GGA-PBEsol gives La1 Nb1 S4 (space group C2/c) (remark: without LO-TO splitting) a highest Γ-point phonon frequency of 416 cm⁻¹.
PET-OMAD-S (machine-learned potential) predicts that antifluorite Li2Se (remark: without LO-TO splitting) has a highest Γ-point phonon frequency of 343 cm⁻¹.
PET-MAD-S 1.6 (machine-learned potential) predicts that Mo2 Ti1 (space group I4/mmm) (lattice parameters set to WMo2 values) (remark: without LO-TO splitting) has a highest Γ-point phonon frequency of 265 cm⁻¹.
GGA-PBEsol gives alpha-La (remark: without LO-TO splitting) a highest Γ-point phonon frequency of 74 cm⁻¹.
PET-OMAD-S (machine-learned potential) gives PdAsS (space group P213) (remark: without LO-TO splitting) a highest Γ-point phonon frequency of 321 cm⁻¹.
GGA-PBEsol predicts that wurtzite AlN (space group P63mc) (uniaxial strain ε = +3% along [11-20]) (remark: without LO-TO splitting) has a highest Γ-point phonon frequency of 708 cm⁻¹. In experiments on AlN (F-43m), the highest zone-centre phonon is 646 cm⁻¹ (film, infrared spectroscopic ellipsometry).
GGA-PBEsol gives NiCu2Ag (space group P4/mmm) (remark: without LO-TO splitting) a highest Γ-point phonon frequency of 246 cm⁻¹.
PET-MAD-S 1.6 (machine-learned potential) gives GaAl2PSb2 (space group Cm) (remark: without LO-TO splitting) a highest Γ-point phonon frequency of 400 cm⁻¹.
GGA-PBEsol gives Al2 Mo1 (space group P6/mmm) (remark: without LO-TO splitting) a highest Γ-point phonon frequency of 420 cm⁻¹.
GGA-PBEsol predicts that In1 N3 Sc2 (space group P3m1) (remark: without LO-TO splitting) has a highest Γ-point phonon frequency of 632 cm⁻¹.
MACE-MPA-0 (machine-learned potential) gives Al1 Cu6 Rh1 (space group P-6m2) (remark: without LO-TO splitting) a highest Γ-point phonon frequency of 266 cm⁻¹.
GGA-PBEsol predicts that B2 RuSi (uniaxial strain ε = -0.75% along [110]) (remark: without LO-TO splitting) has a highest Γ-point phonon frequency of 253 cm⁻¹.
PET-OMAD-S (machine-learned potential) gives Au1 Ga1 Li2 (space group F-43m) (remark: without LO-TO splitting) a highest Γ-point phonon frequency of 399 cm⁻¹.
GGA-PBE predicts that zinc-blende GaSb (space group F-43m) (remark: without LO-TO splitting) has a highest Γ-point phonon frequency of 217 cm⁻¹. Measurements on it find a highest zone-centre phonon of 226 cm⁻¹ (by Raman scattering, on a bulk sample).
PET-OMAD-S (machine-learned potential) predicts that B2 RhAl (space group Pm-3m) (at 3 GPa) (remark: without LO-TO splitting) has a highest Γ-point phonon frequency of 291 cm⁻¹.
GGA-PBEsol gives rocksalt LaP (space group Fm-3m) (at 8 GPa) (remark: without LO-TO splitting) a highest Γ-point phonon frequency of 205 cm⁻¹.